Computed values

InSc₃O₆ (space group Pm) (under 2 GPa pressure) was studied in GGA-PBE, where its electron effective mass equals 0.53 electron masses.
ordered Al₀.₂₅In₀.₇₅P (space group P4̄3m) was studied in DFT-LDA (remark: doubtful: it includes the strain energy of another functional's geometry), where its formation energy equals -0.30 eV per atom.
Within GGA-PBEsol, w-indium mononitride (uniaxial [0001] strain of -1%) (remark: without LO-TO splitting) is found to have a highest zone-center phonon of 567 cm⁻¹. In experiments on InN (F-43m), the highest zone-centre phonon is 457 cm⁻¹ (film, Raman scattering).
Within rVV10, ordered W₀.₂₅Mo₀.₇₅O₃ (space group Pm) ((001)-plane biaxial strain: -2.4%) is found to have a volume of 12.8 Å³ per atom.
Nb₃AsP₂ (space group Cm) (Cm-type order, 25% pairs of dissimilar atoms) was studied in r2SCAN meta-GGA (remark: doubtful: it includes the strain energy of another functional's geometry), where its formation energy equals -0.96 eV per atom.
Within rVV10, Ge₂Y₂Te₅ (space group P3̄m1) ((0001)-plane biaxial strain: -0.75%) is found to have an energy relative to the unstrained cell of 0.827 meV/atom and a mean in-plane stress, positive in tension of -0.555 GPa.
ordered Ta₀.₇₅Nb₀.₂₅C (space group Cmmm) (uniaxial [010] strain of -3%) was studied in rev-vdW-DF2, where its density of states within about 0.2 eV of the Fermi level equals 0.319 states/eV per atom, its energy relative to the unstrained cell equals 25.36 meV/atom and its uniaxial stress, positive in tension equals -25.96 GPa.
Ti₂Pt₂GeSi (space group P4̄m2) was studied in PET-OMat-S (machine-learned potential), where its lowest optical phonon at the zone centre (negative if imaginary) equals 105.8 cm⁻¹.
ordered Zr₀.₅Ti₀.₅Si₂ (space group Amm2) (under 12 GPa pressure) was studied in GGA-PBEsol, where its computed band gap equals 0.00 eV.
Within WC, AlInMnNi (space group P4/mmm) (+3% biaxial strain in the (001) plane) is found to have a density of states within about 0.2 eV of the Fermi level of 0.581 states/eV per atom, a spin polarisation near the Fermi level of -3.64 % and a largest spin moment on one atom of 2.927 μB.
Within HSE06@PBE, KLaSn2O6 (space group P4/mmm) is found to have a computed smallest direct gap of 3.748 eV.
Within GGA-PBEsol, bismuth cuprate (space group I4/mmm) is found to have a volume of 13.5 Å³ per atom. In experiments on Bi2CuO4 (P4/ncc), the volume is 14.96 Å³/atom (30 K, diffraction).